First-principles data

Q: What does PET-OMAD-S+D3(BJ) (machine-learned potential) give for PtZrS₄ (P2/c) (under 1 GPa)?
A: The atomic volume is 18.3 Å^3/atom.

Q: What does GGA-PBEsol give for AlGa₂As₃ (P4̄m2) ((110) in-plane biaxial strain of +3%)?
A: The atomic volume is 23.7 Å^3/atom.

Task: estimate the GGA-PBE result for Pt₈GeSi₇ (Pm) ((001) in-plane biaxial strain of -2.4%).
Answer: atomic volume 15.2 Å^3/atom

Q: What does GGA-PBEsol give for 4H-SiC (under 10 GPa)?
A: The atomic volume is 9.9 Å^3/atom.
Measurements on SiC (51-layer polytype, R3m) at ambient pressure find a volume of 10.34 Å³/atom (diffraction).

Task: estimate the PBE+U result for Ga₂Ru₃Gd₅ (I2₁3).
Answer: atomic volume 22.9 Å^3/atom

Task: estimate the LAK result for Sr₂NCl (R3̄m) ((0001) in-plane biaxial strain of -4.5%).
Answer: atomic volume 22.0 Å^3/atom
Measurements on unstrained Sr2NCl (R-3m) find a volume of 22.81 Å³/atom (diffraction).

Task: estimate the SevenNet-0 (machine-learned potential) result for chalcopyrite SnZnP₂.
Answer: atomic volume 23.3 Å^3/atom

Q: What does GGA-PBEsol give for Zn₃MgO₄ (P4/mmm)?
A: The atomic volume is 9.6 Å^3/atom.

Task: estimate the GGA-PBE result for MnCdO₂ (R3̄m) ((0001) in-plane biaxial strain of +0.75%) (remark: not the ground state).
Answer: atomic volume 12.5 Å^3/atom

Q: What does GGA-PBEsol give for CuFePt2F12 (P-1)?
A: The atomic volume is 12.8 Å^3/atom.

Task: estimate the MACE-MPA-0 (machine-learned potential) result for CoMnP (P-62m).
Answer: atomic volume 11.2 Å^3/atom
In experiments on CoMnP (Pnma), the volume is 11.63 Å³/atom (diffraction).

Q: What does Stillinger-Weber (force field) give for Hg₂SSe (P3m1) (uniaxially strained by +1% along [0001])?
A: The atomic volume is 26.7 Å^3/atom.

Task: estimate the SCAN result for anatase-type ZrO2 (I41/amd).
Answer: atomic volume 14.3 Å^3/atom
Experimentally, ZrO2 (P21/c) has a volume of 11.88 Å³/atom (diffraction).

Task: estimate the PET-OMAD-S (machine-learned potential) result for NbTaSi (P3m1).
Answer: atomic volume 17.3 Å^3/atom

Task: estimate the PBE+U result for Cr₂Li₃NaO₆ (P2/c).
Answer: atomic volume 9.4 Å^3/atom

Q: What does PET-MAD-S 1.6 (machine-learned potential) give for scheelite-type WPbO₄ (under 6 GPa)?
A: The atomic volume is 14.0 Å^3/atom.
Measurements on WPbO4 (I41/a) at ambient pressure find a volume of 14.99 Å³/atom (290 K, diffraction).

Task: estimate the GFN1-xTB (tight binding) result for Ge₃Si (Cm).
Answer: atomic volume 23.7 Å^3/atom

Task: estimate the SevenNet-0 (machine-learned potential) result for Ni₂BaP₂O₈ (R3̄).
Answer: atomic volume 12.5 Å^3/atom
When it is measured, the volume is 11.91 Å³/atom (diffraction).

Q: What does GGA-PBE give for AlLiO₂ (R3̄m)?
A: The atomic volume is 10.0 Å^3/atom.
When AlLiO2 (P41212) is measured, the volume is 10.52 Å³/atom (diffraction).

Q: What does MACE-MPA-0 (machine-learned potential) give for Ru₂SrBaO₆ (Imm2)?
A: The atomic volume is 13.0 Å^3/atom.

Q: What does PBE+U give for VLiSi₂O₆ (C2/c)?
A: The atomic volume is 10.8 Å^3/atom.
When it is measured, the volume is 10.33 Å³/atom (293 K, diffraction).

Q: What does r²SCAN give for InAlSc₂Y₂N₆ (P2/m) ((001) in-plane biaxial strain of -4.5%)?
A: The atomic volume is 11.5 Å^3/atom.

Task: estimate the PBE+D3(BJ) result for Sn₂VS₆ (P3̄m1) (uniaxially strained by -2% along [112̄0]).
Answer: atomic volume 20.4 Å^3/atom

Q: What does GFN1-xTB (tight binding) give for AlGa₂InP₄ (P4̄m2) (uniaxially strained by +1.5% along [001])?
A: The atomic volume is 23.0 Å^3/atom.